Simulation summary

| Crystal | Space group | Case | Theory | Remark | Result | measured |
|---|---|---|---|---|---|---|
| MoC2 | I4/mmm | - | PBE | - | volume 9.3 Å³/atom | - |
| HfVO$_4$ | P$\bar{4}$m2, no. 115 | - | AM05 | - | magnetic moment 0.17 μB/atom | - |
| CaZn$_2$ | P6/mmm, no. 191 | biaxial ε$_∥$ = +2%, (0001) plane | PBE | doubtful | energy relative to the unstrained cell 3.396 meV/atom | - |
| ZrGeSb | P4/nmm, no. 129 | - | PET-MAD-S 1.6 (machine-learned potential) | - | volume 21.2 Å³/atom | - |
| Ba$_2$ZrSnO$_6$ | Fm$\bar{3}$m, no. 225 | - | PBEsol | - | Poisson's ratio (Hill average) 0.251; longitudinal speed of sound in a polycrystal 6.509 km/s; transverse speed of sound in a polycrystal 3.751 km/s; elastic Debye temperature 510.8 K | - |
| ZnSe | P6$_2$22, no. 180 | - | PBEsol | - | density 5.936 g/cm³; mean distance to the nearest neighbour 2.477 Å; lattice constant a 3.947 Å; lattice constant c 8.978 Å; mean distance from the Se site to its 4 nearest neighbours 2.477 Å | ZnSe (phase not stated): density 5.28 g/cm³ (4 K) |
| Pd6Ge2Si | P-62c | - | PBEsol | doubtful: it includes the strain energy of another functional's geometry | energy relative to the P-62m order with 50% unlike pairs 35.02 meV/atom | - |
| Cd$_2$SnZnO$_4$ | Pmm2, no. 25 | - | HSE06@PBE | - | calculated band gap 1.38 eV | - |
| LaPd5 | P6/mmm | - | r2SCAN | - | lattice constant a 5.348 Å; lattice constant c 4.475 Å; density 10.05 g/cm³; mean distance to the nearest neighbour 2.758 Å; shortest distance from Pd to its first shell of neighbours 2.674 Å; longest distance from Pd to its first shell of neighbours 2.718 Å | a = 5.3, c = 4.431 Å (diffraction) |
| WSSe | P$\bar{6}$m2, no. 187 | - | rev-vdW-DF2 | - | calculated smallest direct gap 0.966 eV | WSSe (alloy, P63/mmc): optical gap 1.77 eV (1 layer, micro-photoluminescence peak) |
| ZrRuN$_2$ | P4/mmm, no. 123 | - | MACE-MPA-0 (machine-learned potential) | - | formation energy -0.64 eV/atom | - |
| AlTaO4 | C2/m | - | PET-MAD-S 1.6+D3(BJ) (machine-learned potential) | - | volume 11.7 Å³/atom | volume 11.73 Å³/atom (diffraction) |
| InAlAsSb | P3m1 | - | PBEsol | - | lattice constant a 4.322 Å; lattice constant c 7.091 Å; density 4.899 g/cm³; mean distance to the nearest neighbour 2.561 Å | - |
| Ni3V4O6F6 | C2 | - | PBE+U | - | volume 13.3 Å³/atom | - |
| half-Heusler ZrCoBi | - | - | mBJ | doubtful | hole mass (harmonic mean over directions) 1.303 m_e | - |
| InTe | I4/mcm, no. 140 | - | LDA | - | formation energy -0.27 eV/atom | formation enthalpy -71.2 kJ/mol (298.15 K, direct synthesis in a calorimetric bomb) |
| TaSbS$_5$ | I4mm, no. 107 | - | SevenNet-0 (machine-learned potential) | doubtful: it relaxed to a cell whose proportions differ from the given one's by over 8% | formation energy -0.26 eV/atom | - |
| In4PAsSb2 | R3m | -0.5% biaxial strain in the (0001) plane | PBE | - | strain normal to the (0001) plane 0.283 % | - |
| RbAgI2 | P-3m1 | at 1 GPa | PBEsol | - | change in volume -3.831 % | - |
| high-temperature clinoenstatite (MgSiO3) | C2/c | -3% biaxial strain in the (001) plane | r2SCAN | doubtful | energy relative to the unstrained cell 12.67 meV/atom | - |
| CoCuAl | F$\bar{4}$3m, no. 216 | biaxial ε$_∥$ = +1%, (111) plane | PBE | - | density of states within about 0.2 eV of the Fermi level 1.033 states/eV per atom; mean Fermi velocity 2.570 10⁵ m/s; spin polarisation near the Fermi level -42.65 %; largest spin moment on one atom 0.725 μB; energy relative to the unstrained cell 0.137 meV/atom; mean in-plane stress, positive in tension 0.227 GPa | - |
| Cd2AsCl | R3m | - | PBE | - | lowest optical phonon at the zone centre (negative if imaginary) 22.25 cm⁻¹ | - |
| CaC2-I | I4/mmm | - | AM05 | - | volume 15.7 Å³/atom | CaC2 (P-1): volume 16.32 Å³/atom (diffraction) |
| ScBaPI$_2$ | P$\bar{6}$m2, no. 187 | external pressure of 6 GPa | PBE | - | electron effective mass 0.95 m_e | - |